Crystal & Symmetry & Case & Theory & Remark & Calculated band-gap energy [eV] & experiment \\
\hline
RbCsBr₂ & No. 187 & 3:3 superlattice & MS2 & - & 4.6 & - \\
CdAgLaSb₂ & No. 156 & at p = 2 GPa & DD-RSH-CAM & - & 0.3 & - \\
CuAgAuPd & No. 99 & - & MS-PBEl & - & 0.0 & - \\
Al₂TiSi & No. 119 & - & TPSS & - & 0.0 & - \\
V₅Sc & No. 65 & - & HSE03+SOC & - & 0.0 & - \\
Ta₂TiSiC₄ & No. 156 & - & HSE06 & - & 0.0 & - \\
Ta5Al & Cmmm & - & HISS & - & 0.0 & - \\
Al₅In₂P₇ & No. 119 & at the lattice parameters of In₂Al₅As₇ & HSE06 & - & 2.2 & - \\
Al₅PAs₄ & No. 160 & - & r2SCAN & - & 1.8 & - \\
InGaAl2N4 & P-42m & - & SCAN0 & - & 4.1 & - \\
NiCoLa₂O₆ & No. 148 & strained +3.6% in shear between [112̄0] and [11̄00] & HISS & doubtful: the k-points may have missed a band edge, or a crossing of bands & 2.4 & - \\
CdMgSe₂ & No. 160 & - & DD-PBE0+SOC & - & 2.4 & - \\
Cr₂SiMoC₄ & No. 156 & at the lattice parameters of Ti₂SiMoC₄ & r2SCAN & - & 0.0 & - \\
Ba₃P₂O₂Se₆ & No. 164 & (0001) biaxial strain, ε = -0.75% & PBEsol & - & 0.8 & - \\
CdMgO₂ & No. 122 & - & HSE06 & - & 2.7 & - \\
silicon monophosphide & No. 160 & - & HSE06+D3(BJ) & - & 0.9 & SiP (Cmc21): band gap 1.71 eV \\